First-principles data

We ran r2SCAN on ZnPt(CN)4 (I-4m2) (remark: without LO-TO splitting) and found that its ω_max(Γ) is 2281 cm-1.
We ran r²SCAN+rVV10 on CsPbF3 (R3c) (remark: without LO-TO splitting) and found that its ω_max(Γ) is 417 cm-1.
We ran r2SCAN on YSbF6 (Pm) (remark: without LO-TO splitting) and found that its ω_max(Γ) is 469 cm-1.
We ran r²SCAN+rVV10 on RbBiS2 (R-3m) (remark: without LO-TO splitting) and found that its ω_max(Γ) is 257 cm-1.
When NaLiZnS2 (P3m1) is calculated with r2SCAN (remark: without LO-TO splitting), the ω_max(Γ) is 441 cm-1.
We ran r²SCAN+rVV10 on Cs4ZnGe3Cl12 (R3m) (remark: without LO-TO splitting) and found that its ω_max(Γ) is 302 cm-1.
We ran r2SCAN on CsVTeO6 (P41) (remark: without LO-TO splitting) and found that its ω_max(Γ) is 912 cm-1.
We ran r2SCAN on Sr5Ag2O8 (I4/mmm) (remark: without LO-TO splitting) and found that its ω_max(Γ) is 556 cm-1.
When BaTi2O5 (C2) is calculated with r2SCAN (remark: without LO-TO splitting), the ω_max(Γ) is 885 cm-1. Experiment gives it a highest zone-centre phonon of 881.5 cm⁻¹ (confocal Raman).
We ran r²SCAN+rVV10 on LaBiOS2 (P21/m) (remark: without LO-TO splitting) and found that its ω_max(Γ) is 503 cm-1.
We ran r²SCAN+rVV10 on Cs2AgLaCl6 (Fm-3m) (remark: without LO-TO splitting) and found that its ω_max(Γ) is 297 cm-1.
We ran r²SCAN+rVV10 on rock-salt CuBr (remark: without LO-TO splitting) and found that its ω_max(Γ) is 52 cm-1. Measurements on CuBr (F-43m) find a highest zone-centre phonon of 138 cm⁻¹ (single crystal, 80 K, Raman).
When Co3ScO6 (C2/m) is calculated with r2SCAN (remark: without LO-TO splitting), the ω_max(Γ) is 654 cm-1.
We ran r2SCAN on Ba[BO(OH)2]2 (C2/m) (remark: without LO-TO splitting) and found that its ω_max(Γ) is 2886 cm-1.
We ran r2SCAN on Li5OBr3 (Immm) (remark: without LO-TO splitting) and found that its ω_max(Γ) is 497 cm-1.
When Cs2AgClF8 (Immm) is calculated with r2SCAN (remark: without LO-TO splitting), the ω_max(Γ) is 594 cm-1.
When TlScTe2 (R-3m) is calculated with r²SCAN+rVV10 (remark: without LO-TO splitting), the ω_max(Γ) is 236 cm-1.
We ran r²SCAN+rVV10 on Sb2Se2ICl (Pmn21) (remark: without LO-TO splitting) and found that its ω_max(Γ) is 225 cm-1.
We ran r2SCAN on LiYO2 (R-3m) (remark: without LO-TO splitting) and found that its ω_max(Γ) is 498 cm-1.
When scheelite-type ScVO4 (I41/a) is calculated with r2SCAN (remark: without LO-TO splitting), the ω_max(Γ) is 839 cm-1. As measured, it has a highest zone-centre phonon of 826.1 cm⁻¹ (powder, Raman).
We ran r²SCAN+rVV10 on LiSCN (C2/m) (remark: without LO-TO splitting) and found that its ω_max(Γ) is 2122 cm-1.
When Tl2CdGeTe4 (I-42m) is calculated with r²SCAN+rVV10 (remark: without LO-TO splitting), the ω_max(Γ) is 220 cm-1.
We ran HSE06 on K2Pd(CN)4 (I41/amd) (remark: without LO-TO splitting) and found that its ω_max(Γ) is 2265 cm-1.
We ran r²SCAN+rVV10 on γ-Na2BeF4 (remark: without LO-TO splitting) and found that its ω_max(Γ) is 866 cm-1.